Calculated properties

SCAN run on cubic antiperovskite Ca3GeO finished: theoretical smallest direct gap = 0.167 eV [observed: Ca3GeO (Imma): optical gap 0.8 eV (from a Tauc plot for a direct gap, at room temperature, by diffuse reflectance, on a pressed powder)]
DFT (PBEsol) run on VFeNi2 intermetallic (space group #123), biaxially strained by -0.5% in the (001) plane (remark: doubtful) finished: mean density of states in a window of roughly ±0.2 eV centred on EF = 0.786 states/eV per atom, average Fermi velocity = 1.836 10⁵ m/s, spin polarisation of the electronic states near the Fermi level = -85.32 %, maximum site-projected spin moment = 1.399 μ_B, elastic strain energy = 0.680 meV per atom, mean biaxial stress (tension positive) = -1.653 GPa
PBEsol+DMFT run on NbVNi4 (space group Pmmn) finished: theoretical band gap = 0.00 eV
DFT-LDA run on Ni6Au2SnPb11 intermetallic (space group #6) (remark: doubtful: it includes the strain energy of another functional's geometry) finished: formation energy per atom = 0.14 eV per atom
DFT-LDA run on MnCdS2 (space group P-4m2) (remark: not the ground state) finished: total magnetic moment per atom = 1.25 μ_B/atom
DFT-LDA run on mercury cadmium selenide HgCdSe2 (space group #156) finished: theoretical band gap = 0.00 eV
DFT (PBEsol) run on cadmium zinc telluride Cd2Zn5Te7 (space group #160) finished: cell volume per atom = 29.7 Å3/atom
DFT (PBEsol) run on Hf3ZrSb2As2 (space group P-3m1) (remark: doubtful: the average over energy may be far from the value at the Fermi level itself, and can even change the other way) finished: mean density of states in a window of roughly ±0.4 eV centred on EF = 0.269 states/eV per atom